We ran optB88-vdW on C2SiTi (space group R3m) ((0001) biaxial strain, ε = -1%) and found that its hole mass (harmonic mean over directions) is 1.424 m_e, its energy relative to the unstrained cell is 2.910 meV/atom and its mean in-plane stress, positive in tension is -3.945 GPa.
We ran rSCAN on Nb (space group Im-3m) and found that its density of states within about 0.2 eV of the Fermi level is 1.465 states/eV per atom and its mean Fermi velocity is 5.821 10⁵ m/s.
We ran DFT (PBE) on Sr2ZrSnO6 (space group P4/mmm) and found that its energy of formation is -2.79 eV per atom.
When C2ScTa (space group P6_3/mmc) (+1% biaxial strain in (11-20), no Poisson relaxation) is calculated with PET-OMat-S (machine-learned potential), the energy relative to the unstrained cell is 3.847 meV/atom and the mean in-plane stress, positive in tension is 5.055 GPa.
We ran DFT (PBEsol) on cubic AsF6Na (cell parameters taken from NaPF6) (remark: doubtful) and found that its lowest optical phonon at the zone centre (negative if imaginary) is -77.25 cm⁻¹.
We ran DFT (r2SCAN) on S4TiZr (space group P-4m2) (under 16 GPa) and found that its volume is 17.2 Å³ per atom.
When MoW3 (space group R-3m) ((0001) biaxial strain, ε = +2%) is calculated with DFT (PBE), the computed band gap is 0.00 eV.
We ran AM05 on As3B4Sb (space group Cm) ((001) biaxial strain, ε = -3%) and found that its computed smallest direct gap is 1.484 eV.
When MgHf2O5 (space group Cmcm) (-2.4% uniaxial strain along [010]) is calculated with PBE0@PBE, the computed band gap is 7.49 eV.
We ran DFT (PBE) on Mo7N8W (space group P2/m) and found that its volume is 10.1 Å³ per atom.
When ScGe2SbTe5 (space group P3m1) (+1.5% shear strain between [1-100] and [0001]) is calculated with DFT (LDA), the computed smallest direct gap is 0.454 eV.
When Hf2S3Se3Ti (space group Cm) ((001) biaxial strain, ε = -1.5%) is calculated with rev-vdW-DF2, the volume is 21.9 Å³ per atom.
We ran DFT (r2SCAN) on MoSi3TiW (space group Amm2) and found that its density is 7.997 g/cm³, its mean distance to the nearest neighbour is 2.624 Å, its lattice constant a is 4.556 Å, its lattice constant b is 4.591 Å, its lattice constant c is 8.179 Å and its mean distance from the Ti site to its 10 nearest neighbours is 2.680 Å.
We ran PET-MAD-S 1.6 (machine-learned potential) on O4SiTi (space group F-43m) (remark: without LO-TO splitting) and found that its top optical phonon is 1055 cm⁻¹.
We ran DFT (PBEsol) on AlN2Sc (space group P4/mmm) and found that its bulk modulus is 227 GPa.
We ran AM05 on LiO6RbTa2 (space group Fm-3m) (under 5 GPa) and found that its volume is 12.3 Å³ per atom.
We ran DFT (LDA) on CaCu5-type Cu5Sr ((0001) biaxial strain, ε = -2%) and found that its volume is 14.5 Å³ per atom. Experiment gives unstrained Cu5Sr (P6/mmm) a volume of 16.21 Å³/atom (diffraction).
When CaNSbZn2 (space group Pmmm) (under 3 GPa) is calculated with DFT (PBEsol), the longest distance from Ca to its first shell of neighbours is 2.442 Å and the change in volume is -3.504 %.
When In7P5As2 (space group C2) (C2 order with 48% unlike pairs) is calculated with DFT (PBEsol) (remark: doubtful: the gap is so narrow that the bands may be inverted), the hole mass (harmonic mean over directions) is 0.063 m_e.
When GeSiC2 (space group P-4m2) is calculated with DFT (PBE), the volume is 11.3 Å³ per atom.
We ran DFT (PBEsol) on CuGaSSe (space group P3m1) (-1.5% [0001] uniaxial strain) and found that its mean transverse strain is 0.472 %.
When MgO8Ta2Ti (space group P2) is calculated with DFT (PBEsol), the hole mass (harmonic mean over directions) is 2.010 m_e, the shear modulus (Hill average) is 80.68 GPa, the Young's modulus (Hill average) is 210.7 GPa, the Poisson's ratio (Hill average) is 0.306 and the longitudinal speed of sound in a polycrystal is 6.368 km/s.
We ran DFT (PBEsol) on BeMgSe2 (space group R-3m) (remark: without LO-TO splitting) and found that its top optical phonon is 423 cm⁻¹.
When beta-Si3N4 (space group P63/m) (-1.2% biaxial strain in the (0001) plane) is calculated with DFT (PBEsol), the static permittivity is 8.2. Experiment gives unstrained Si3N4 (β, P63/m) a static permittivity of 7.9 (ceramic, 298 K).
When CrMoB8 (space group C2/m) (+2% biaxial strain in the (010) plane) is calculated with DFT (PBE), the density of states within about 0.2 eV of the Fermi level is 0.092 states/eV per atom.
When cubic PbHfO3 (space group Pm-3m) is calculated with optB88-vdW, the shear modulus (Hill average) is 91.67 GPa, the Young's modulus (Hill average) is 233.9 GPa, the elastic constant C11 is 341.9 GPa, the elastic constant C12 is 90.19 GPa and the elastic constant C44 is 73.98 GPa.
When O4SnZn3 (space group Imm2) is calculated with PBE+D3(BJ) (remark: doubtful: it includes the strain energy of another functional's geometry), the energy of formation is -1.18 eV per atom.
When Y4Ti3SnO14 (space group R-3m) is calculated with DFT (r2SCAN), the computed band gap is 3.51 eV.
When Hg2SeTe (space group R3m) is calculated with DFT (PBE), the volume is 33.9 Å³ per atom.
When α-quartz-type CO2 (under 10 GPa) is calculated with HSE06@PBE, the computed band gap is 8.72 eV.
When GaSnZr6 (space group P-6m2) ((0001) biaxial strain, ε = -1%) is calculated with DFT (PBE), the energy relative to the unstrained cell is 3.221 meV/atom and the mean in-plane stress, positive in tension is -2.110 GPa.
We ran PET-OMAD-S (machine-learned potential) on CNZr2 (space group P4/mmm) (cell parameters taken from Nb2CN) (remark: without LO-TO splitting) and found that its top optical phonon is 669 cm⁻¹.